## In4P2AsN (space group R3m)
GGA-PBE results
DOS within ~0.2 eV of EF: 0.086 states/eV per atom

## CrVS₄ (space group P6̄m2), sheared by +6.75% between the [112̄0] and [0001] axes
PBE+D3(BJ) results
DOS within ~0.2 eV of EF: 0.369 states/eV per atom
spin polarisation of the electronic states near the Fermi level: -22.63 %
largest local magnetic moment (spin contribution): 0.552 Bohr magnetons
ΔE vs. the undeformed cell: 3.358 meV atom⁻¹
shear component of the stress tensor: 0.784 GPa

## RuMo₇ (space group P2/m)
GGA-PBE results
DOS within ~0.2 eV of EF: 0.918 states/eV per atom

## Nb₆AlBi (space group Pm3̄)
GGA-PBEsol results
DOS within ~0.2 eV of EF: 1.276 states/eV per atom

## NbNBr (space group Pmn2₁), uniaxial strain ∥ [100]: +0.5%
r²SCAN+D3(BJ) results
DOS within ~0.2 eV of EF: 0.423 states/eV per atom
ΔE vs. the undeformed cell: 0.278 meV atom⁻¹
uniaxial stress σ (positive in tension): 0.737 GPa

## FePtNi (space group I4mm)
r²SCAN results
remark: doubtful
DOS within ~0.2 eV of EF: 0.554 states/eV per atom
spin polarisation of the electronic states near the Fermi level: -52.07 %

## AuIn₂ (space group Fm3̄m)
GGA-PBE results
DOS within ~0.2 eV of EF: 0.354 states/eV per atom
mean Fermi velocity ⟨vF⟩: 11.50 10⁵ m/s
polycrystalline shear modulus in the Voigt-Reuss-Hill approximation: 18.34 GPa
modulus of elasticity (Hill average): 49.51 GPa
elastic modulus C11: 76.36 GPa
elastic modulus C12: 44.24 GPa

## V₃Sb₂Se₃ (space group P6̄2m), uniaxial strain ∥ [0001]: +1.2%
GGA-PBEsol results
DOS within ~0.2 eV of EF: 0.775 states/eV per atom
spin polarisation of the electronic states near the Fermi level: 54.15 %
largest local magnetic moment (spin contribution): 1.221 Bohr magnetons
ΔE vs. the undeformed cell: 0.582 meV atom⁻¹
uniaxial stress σ (positive in tension): 0.777 GPa

## Ti₂NbN₃ (space group Immm)
rev-vdW-DF2 results
DOS within ~0.2 eV of EF: 0.424 states/eV per atom

## InTe-II
GGA-PBEsol results
DOS within ~0.2 eV of EF: 0.452 states/eV per atom

## Ga2Al2N3Sb (space group Pm), -2.25% biaxial strain in the (001) plane
PBEsol+D3 results
DOS within ~0.2 eV of EF: 0.086 states/eV per atom

## ZnGeNAs (space group P3m1), pressurized to 2.5 GPa
SCAN results
DOS within ~0.2 eV of EF: 0.497 states/eV per atom

## Y₂AlSi₂ (space group Immm), uniaxial strain ∥ [010]: +4.5%
GGA-PBEsol results
DOS within ~0.2 eV of EF: 0.491 states/eV per atom
ΔE vs. the undeformed cell: 10.19 meV atom⁻¹
uniaxial stress σ (positive in tension): 4.302 GPa

## K (space group Im3̄m)
AM05 results
DOS within ~0.2 eV of EF: 0.656 states/eV per atom
mean Fermi velocity ⟨vF⟩: 9.000 10⁵ m/s
polycrystalline shear modulus in the Voigt-Reuss-Hill approximation: 3.05 GPa
modulus of elasticity (Hill average): 8.02 GPa
elastic modulus C11: 9.86 GPa
elastic modulus C12: 5.81 GPa
experiment: shear modulus = 1.3 GPa (bcc), Young's modulus = 3.54 GPa (bcc, 90 K), C11 = 3.7 GPa (300 K), C12 = 3.14 GPa (A2, single crystal, 298 K, adiabatic)

## Pt₃Al (space group Pm3̄m)
GGA-PBEsol results
DOS within ~0.2 eV of EF: 0.656 states/eV per atom
mean Fermi velocity ⟨vF⟩: 3.850 10⁵ m/s
polycrystalline shear modulus in the Voigt-Reuss-Hill approximation: 107.9 GPa
modulus of elasticity (Hill average): 283.6 GPa
elastic modulus C11: 362.6 GPa
elastic modulus C12: 200.8 GPa

## PtNi₂Al₃ (space group Fmm2)
optB88-vdW results
DOS within ~0.2 eV of EF: 0.395 states/eV per atom

## NiPd (space group P-6m2), on the lattice of NiCu
r²SCAN results
DOS within ~0.2 eV of EF: 1.293 states/eV per atom
mean Fermi velocity ⟨vF⟩: 3.083 10⁵ m/s
spin polarisation of the electronic states near the Fermi level: -74.05 %
largest local magnetic moment (spin contribution): 0.787 Bohr magnetons

## HfVN2 (space group P4/mmm)
GGA-PBE results
remark: doubtful
DOS within ~0.2 eV of EF: 0.795 states/eV per atom
mean Fermi velocity ⟨vF⟩: 4.172 10⁵ m/s

## Ag₂Cu₃ (space group R3̄m)
AM05 results
DOS within ~0.2 eV of EF: 0.286 states/eV per atom

## TiMoSe₂ (space group P3̄m1)
PW91 results
DOS within ~0.2 eV of EF: 0.783 states/eV per atom
mean Fermi velocity ⟨vF⟩: 3.486 10⁵ m/s

## RuIr₃Ni₂Si₃ (space group P3m1), uniaxial strain ∥ [0001]: -3%
LDA+SOC results
DOS within ~0.2 eV of EF: 0.683 states/eV per atom

## HfTaC₂ (space group P4/mmm)
LAK results
DOS within ~0.2 eV of EF: 0.241 states/eV per atom
mean Fermi velocity ⟨vF⟩: 8.921 10⁵ m/s

## MnFeCo₄Ni₂ (space group P3m1), ε_biax = +2% in the (0001) plane, all other strains zero
WC results
DOS within ~0.2 eV of EF: 1.124 states/eV per atom
spin polarisation of the electronic states near the Fermi level: -34.89 %
largest local magnetic moment (spin contribution): 2.517 Bohr magnetons

## NbMo₃N₄ (space group P2/m), constrained to the HfMo₃N₄ lattice
r²SCAN results
DOS within ~0.2 eV of EF: 0.475 states/eV per atom